Task: estimate the GGA-PBE result for NbTiHf2N4 (Pmn21, orthorhombic).
Answer: volume 11.0 Å³ per atom

Task: estimate the GGA-PBE result for VW (Cmmm) (-1.5% biaxial strain in the (001) plane).
Answer: volume 14.6 Å³ per atom

Task: estimate the PBE+D2 result for hcp Ag (P63/mmc) (started as hcp).
Answer: volume 17.6 Å³ per atom
Measurements on Ag (P63/mmc) find a volume of 17.81 Å³/atom (diffraction).

Q: What does MACE-MPA-0+D3(BJ) (machine-learned potential) give for HfAl2PbO6 (Imm2, orthorhombic)?
A: The volume is 10.7 Å³ per atom.

Q: What does GGA-PBE give for Co3InN (Pm-3m)?
A: The volume is 11.4 Å³ per atom.

Task: estimate the GGA-PBE result for Rb2ClBr (P4/mmm) (+1.5% biaxial strain in the (001) plane).
Answer: volume 35.4 Å³ per atom

Task: estimate the MACE-MPA-0 (machine-learned potential) result for InAlN2 (P-4m2).
Answer: volume 12.9 Å³ per atom

Task: estimate the DFT-LDA result for Li2AuAgSn2 (P-6m2) (-1% biaxial strain in the (0001) plane).
Answer: volume 18.1 Å³ per atom

Q: What does DFT-LDA give for Ni2Ge (P63/mmc, hexagonal) (at 5 GPa)?
A: The volume is 10.8 Å³ per atom.

Task: estimate the DFT-LDA result for Pb5C4Ge (R3m).
Answer: volume 20.2 Å³ per atom

Q: What does r²SCAN+rVV10 give for SiCO4 (Cmmm, orthorhombic) (at 15 GPa)?
A: The volume is 6.7 Å³ per atom.

Q: What does PET-OMAD-S (machine-learned potential) give for HfCs2I6 (Fm-3m, cubic) (+1% isotropic strain within the (110) plane)?
A: The volume is 42.9 Å³ per atom.
In experiments on unstrained HfCs2I6 (Fm-3m), the volume is 43.46 Å³/atom (diffraction).

Task: estimate the PET-OMat-S (machine-learned potential) result for Mn2CsP2 (I4/mmm, tetragonal).
Answer: volume 21.7 Å³ per atom
In the lab, it shows a volume of 23.87 Å³/atom (diffraction).

Q: What does CHGNet 0.3.0 (machine-learned potential) give for PtTiSi (F-43m, cubic) (-0.5% uniaxial strain parallel to [001])?
A: The volume is 17.0 Å³ per atom.

Q: What does GGA-PBE give for NbTaN2 (Pmma, orthorhombic) (+1% uniaxial strain parallel to [010])?
A: The volume is 10.8 Å³ per atom.

Task: estimate the PBE+D3(BJ) result for GaInSe2Te (R3m, rhombohedral).
Answer: volume 24.6 Å³ per atom

Task: estimate the PW91 result for Hf3SrBa2O9 (P4/mmm, tetragonal).
Answer: volume 14.6 Å³ per atom

Q: What does GGA-PBEsol give for InY3N4 (R-3m, rhombohedral)?
A: The volume is 13.8 Å³ per atom.

Task: estimate the GGA-PBE result for Ru2Mg3 (P4132, cubic) (+0.5% isotropic strain within the (001) plane).
Answer: volume 16.9 Å³ per atom
As measured, unstrained Ru2Mg3 (P4132) has a volume of 16.63 Å³/atom (diffraction).

Task: estimate the PET-OMat-S (machine-learned potential) result for Ti3SiSe8 (C2/m) (-0.8% biaxial strain in the (100) plane).
Answer: volume 21.6 Å³ per atom

Q: What does PET-OMat-S (machine-learned potential) give for Zn5CdS3Se3 (Cm, monoclinic) (-1.5% isotropic strain within the (100) plane)?
A: The volume is 22.4 Å³ per atom.

Task: estimate the GGA-PBEsol result for hcp Ir (P63/mmc) (at 5 GPa).
Answer: volume 14.0 Å³ per atom
In experiments on Ir (Fm-3m) at ambient pressure, the volume is 14.15 Å³/atom (diffraction).

Task: estimate the GGA-PBEsol result for Nb3TaP4 (P1, triclinic) (atomic ordering with C2 symmetry).
Answer: volume 15.5 Å³ per atom

Task: estimate the r2SCAN meta-GGA result for orthorhombic perovskite ScLaO3 (+4.5% uniaxial strain parallel to [100]).
Answer: volume 13.6 Å³ per atom
Experimentally, unstrained ScLaO3 (Pnma) has a volume of 13.31 Å³/atom (diffraction).

Q: What does r2SCAN meta-GGA give for α-GeTe (+1.6% isotropic strain within the (11-20) plane)?
A: The volume is 28.4 Å³ per atom.
Experiment gives unstrained GeTe (Fm-3m) a volume of 27.27 Å³/atom (diffraction).

Q: What does GGA-PBE give for zinc-blende SnGe (at 6 GPa)?
A: The volume is 27.1 Å³ per atom.

Q: What does DFT-LDA give for Co6NbTa (P4/mmm, tetragonal)?
A: The volume is 11.2 Å³ per atom.

Task: estimate the PET-OMat-S (machine-learned potential) result for VCoBa2O6 (Pmm2, orthorhombic).
Answer: volume 13.3 Å³ per atom

Task: estimate the PBE+D3 result for α-GaPO4 (P3121).
Answer: volume 12.9 Å³ per atom
Experiment gives GaPO4 (P3121) a volume of 12.74 Å³/atom (293 K, diffraction).

Task: estimate the PET-MAD-S 1.6 (machine-learned potential) result for ZnAgYP2 (P3m1, trigonal).
Answer: volume 19.4 Å³ per atom

Q: What does GGA-PBEsol give for InGa2PBi2 (P3m1, trigonal)?
A: The volume is 29.5 Å³ per atom.

Task: estimate the GGA-PBEsol result for GeBiSbS4 (I-4m2, tetragonal) (at 6 GPa).
Answer: volume 21.3 Å³ per atom